DFT results

LDA (VWN) predicts that a 2D slab of PbCdI₄ (lead cadmium iodide) [No. 10] (1 ML) has a calculated smallest direct gap of 2.470 eV. PBE+D4 gives an ultrathin sheet of Ga$_2$TeSe [P$\bar{3}$m1, trigonal] (2 layers thick) a calculated smallest direct gap of 1.060 eV. In experiments on GaTe0.5Se0.5 (alloy, monoclinic, C2/m), the band gap is 1.8 eV (nanostructure, photoluminescence). HSE06@PBE predicts that Ge$_2$STe (010) [Cm, monoclinic] (4.0 Å thin film) has a calculated smallest direct gap of 1.579 eV. HSE06@PBE predicts that Ta$_2$O$_5$ (010) [Cmmm, orthorhombic] (6.5 Å thin film) has a calculated smallest direct gap of 4.832 eV. When bulk Ta2O5 (Amm2) is measured, the band gap is 4.0 eV (powder, diffuse reflectance). HSE06@PBE gives zinc-blende CdSe a calculated smallest direct gap of 1.252 eV. Experiment gives it a band gap of 1.7 eV (zincblende, 300 K). DFT (PBE) gives the (11-20) surface of Pb5S4Se [R-3m] (8.4 Å film) a calculated smallest direct gap of 1.277 eV. r2SCAN meta-GGA gives an ultrathin sheet of MoWO$_6$ [Pmn2$_1$, orthorhombic] (thickness 1 layer) a calculated smallest direct gap of 2.569 eV. DFT-LDA predicts that R-Nb$_2$O$_5$ (100) [C2/m, monoclinic] (6.4 Å thin film) has a calculated smallest direct gap of 2.932 eV. In experiments on bulk Nb2O5 (orthorhombic T-phase, Pbam), the band gap is 3.42 eV (powder, UV-vis spectroscopy).